Computed values

Fe6Co4PdNi [P4mm, No. 99]
functional: DFT-r2SCAN
remark: doubtful: it includes the strain energy of another functional's geometry
formation enthalpy: -0.13 eV atom⁻¹

ZrNiGe [P63mc, No. 186]
functional: DFT-PBEsol
formation enthalpy: -0.85 eV atom⁻¹

beta-zinc diphosphide [P21/c, No. 14]
functional: rVV10
remark: doubtful: it includes the strain energy of another functional's geometry
formation enthalpy: -0.25 eV atom⁻¹
measured: ZnP2 (phase not stated): formation enthalpy = -101.7 kJ/mol, or -0.3513 eV/atom (298 K)

ZrFe4Si2 [P42/mnm, No. 136]
functional: DFT (LDA)
remark: doubtful: it includes the strain energy of another functional's geometry
formation enthalpy: -0.54 eV atom⁻¹

Nb6TeS [Pm-3]
functional: RPA@r²SCAN
formation enthalpy: -0.21 eV atom⁻¹

tin monoxide [P212121, No. 19]
functional: DFT-HSE06
formation enthalpy: -1.16 eV atom⁻¹
measured: SnO (P4/nmm): formation enthalpy = -285.8 kJ/mol (298 K, Barin thermochemical tables)

SrCaMg2Hg4Al4 [C2/m, No. 12]
functional: DFT-PBEsol
formation enthalpy: -0.30 eV atom⁻¹

Te2O3F2 [P-1]
functional: r²SCAN+D3(BJ)
formation enthalpy: -1.60 eV atom⁻¹